First-principles data

## rhombohedral MgScAlO₄ (space group R3m, #160)
PBEsol results
volume per atom: 11 Å3/atom

## δ′-Ti2N (space group I41/amd), -1.6% biaxial strain in the (001) plane
GFN1-xTB (tight binding) results
volume per atom: 12 Å3/atom
observed: unstrained Ti2N (I41/amd): volume = 12.58 Å³/atom (diffraction)

## rhombohedral BaNi₂As₂O₈ (space group R-3, #148)
PBEsol results
volume per atom: 13 Å3/atom
observed: volume = 12.82 Å³/atom (diffraction)

## orthorhombic ScNbGa₂Sb₂ (space group Amm2, #38), +0.8% biaxial strain parallel to (001)
PBEsol results
cell parameter a: 3.963 Å
cell length b: 3.973 Å
lattice constant c: 14.91 Å
volumetric mass density: 7.370 g/cm³
avg. NN distance rNN: 2.817 Å
minimum first-shell coordination distance d_min of Nb: 2.889 Å

## sulvanite-type copper niobium sulfide, +2% axial strain in the [001] direction
MACE-MPA-0 (machine-learned potential) results
elastic strain energy: 2.174 meV atom⁻¹
uniaxial tensile stress (negative in compression): 1.603 GPa

## lanthanum zirconium oxide pyrochlore, uniaxially strained by +1% along [111], zero transverse strain
PET-OMat-S (machine-learned potential) results
elastic strain energy: 1.183 meV atom⁻¹
uniaxial tensile stress (negative in compression): 2.579 GPa

## rhombohedral tungsten(IV) sulfide, +2% biaxial strain parallel to (10-10), zero out-of-plane strain
optB88-vdW results
lowest ω_opt(Γ) (< 0 if imaginary): 282.1 1/cm

## Ti2Ni2GaP (space group R3m)
PBE results
volumetric mass density: 5.953 g/cm³
avg. NN distance rNN: 2.386 Å
cell parameter a: 3.953 Å
lattice constant c: 19.41 Å
average Ga-site bond length (10 nearest neighbors): 2.655 Å

## Sr2AlBiO6 (space group P4/mmm)
SevenNet-l3i5 (machine-learned potential) results
volume per atom: 13 Å3/atom

## dhcp cobalt metal (space group P6₃/mmc, #194)
PBEsol results
net magnetization: 1.6 μB/atom
observed: Co (close-packed cubic, Fm-3m): saturation moment per atom = 1.7 μB

## rhombohedral ordered In₀.₅Al₀.₅Sb (space group R3m, #160)
PBE results
remark: doubtful: it includes the strain energy of another functional's geometry
total-energy difference E − E_F-43m: 0.13 meV atom⁻¹

## Pt5Ni3Ge2Si6 (space group Pm)
PET-OMat-S (machine-learned potential) results
volume per atom: 15 Å3/atom